Calculated properties

DFT-PBEsol gives PNO (space group #24) (+1.6% uniaxial strain along [100]) a volume of 13 Å^3/atom.

DFT-PBEsol predicts that Ba2LuFeO6 (space group #225) (remark: not the ground state) has a Hill-averaged Poisson ratio of 0.259, a longitudinal wave velocity of the polycrystalline aggregate of 5.984 km s⁻¹, an isotropic aggregate VS of 3.412 km s⁻¹ and a θD from the mean sound velocity of 478.9 K.

DFT (r2SCAN) gives Mg3CdTeS3 (space group #160) a heat of formation of -1.3 eV/atom.

DFT (r2SCAN) predicts that ScCoNiB2 (space group #119) (on the lattice of YCoNiB2) has a density of states N(E) averaged over approximately EF ± 0.2 eV of 0.432 states/eV per atom, a free-carrier plasma energy averaged over all directions of 4.432 eV, an unscreened plasma energy in the basal plane of 4.013 eV, a c-axis Drude plasma frequency of 5.168 eV, a mean ρ0 × λ over crystal directions of 12.25 10⁻¹⁶ Ω m² and a resistivity–mean free path product in the basal plane of 14.54 10⁻¹⁶ Ω m².

DFT-PBEsol gives L10 CoPt (space group #123) (+2% uniaxial strain along [001]) a net spin moment of 1.1 Bohr magnetons per atom. When unstrained CoPt (P4/mmm) is measured, the net moment is 1.2 μB/atom.

DFT-PBEsol gives TiWCN (space group #31) a calculated Eg of 0.0 eV.

r²SCAN-L gives LiCo2Ge (space group Fm-3m) a density of states N(E) averaged over approximately EF ± 0.2 eV of 0.484 states/eV per atom and a ⟨vF⟩ of 4.406 10⁵ m/s.

OFR2 gives ScZn2In (space group #123) a calculated Eg of 0.0 eV.